Simulation summary

monoclinic Rb2O6IBr (#8) by MACE-MPA-0 (machine-learned potential) -> volume per atom 20.4 A^3/atom
cubic Ta (#229) by MACE-MPA-0 (machine-learned potential) -> volume per atom 18.3 A^3/atom [experiment: volume = 18.01 Å³/atom (diffraction)]
KAlTe2 (I4/mcm), -2% biaxial strain in the (001) plane by GGA-PBEsol -> volume per atom 30.2 A^3/atom
cubic Pt (#225), under 3 GPa pressure by GGA-PBEsol -> volume per atom 14.9 A^3/atom [experiment: Pt (Fm-3m) at ambient pressure: volume = 15.08 Å³/atom (diffraction)]
monoclinic Ga8As5Sb3 (#8) by GGA-PBE -> volume per atom 26.2 A^3/atom
14H-SiC, (0001)-plane biaxial strain: +1% by GGA-PBE -> volume per atom 10.7 A^3/atom [experiment: unstrained SiC (P3m1): volume = 10.35 Å³/atom (diffraction)]
rhombohedral LaY (#160), (0001)-plane biaxial strain: -1.5% by GGA-PBEsol -> volume per atom 31.7 A^3/atom
ZrTiGe2 (Pmma), +1% biaxial strain in the (001) plane by GGA-PBEsol -> volume per atom 17.2 A^3/atom
WN (P63/mmc) by PET-OMat-S (machine-learned potential) -> volume per atom 10.3 A^3/atom [experiment: WN (P-6m2): volume = 10.23 Å³/atom (diffraction)]
monoclinic ScGa2AlO6 (#8), (100)-plane biaxial strain: -0.75% by MACE-MPA-0 (machine-learned potential) -> volume per atom 10.6 A^3/atom
trigonal Ge2SbGaSe5 (#156) by rev-vdW-DF2 -> volume per atom 23.5 A^3/atom
Mo6PbSe4S4 (P-1), -0.5% biaxial strain in the (001) plane by GFN1-xTB (tight binding) -> volume per atom 20.9 A^3/atom
monoclinic Li3Al2Bi2 (#12), (100)-plane biaxial strain: -2.4% by PET-OMAD-S (machine-learned potential) -> volume per atom 22.2 A^3/atom
Sr2FeNbO6 (P4/mmm) by GGA-PBEsol -> volume per atom 12.2 A^3/atom
trigonal HfTaCN (#156) by PET-MAD-S 1.6 (machine-learned potential) -> volume per atom 11.3 A^3/atom
trigonal WMoS2Te2 (#156) by PBE+D3(BJ) -> volume per atom 20.3 A^3/atom